Calculated properties

Ti4RhAg in P4/mmm, (110) surface, 6.4 Å film by r²SCAN+rVV10 → work function 4.09 eV
MnGaGe in P4/nmm by DFT (r2SCAN) → lattice constant a 4.036 Å, lattice constant c 5.896 Å [measured: a = 3.966, c = 5.885 Å]
Mg3Ge2 in P4_32_12, substitutional In impurity at the Ge site, 1 in 16 by DFT (r2SCAN) (remark: doubtful: it includes the strain energy of another functional's geometry) → substitution energy 0.22 eV
NaHgSe in C2/m by r²SCAN+SOC → hole mass (harmonic mean over directions) 0.662 m_e